First-principles data

Within PBE, Li2CdSiO4 [C2221] (+1.5% uniaxial strain along [001]) is found to have an average volume per atom of 12.1 Å³/atom. As measured, unstrained Li2CdSiO4 (Pnma) has a volume of 11.11 Å³/atom (diffraction).
plumbous oxide (PbO) [Cmce] was studied in r2SCAN (remark: doubtful: it includes the strain energy of another functional's geometry), where its formation energy from the elements equals -1.29 eV atom⁻¹. Experimentally, PbO (phase not stated) has a formation enthalpy of -52.1 kcal/mol (298 K).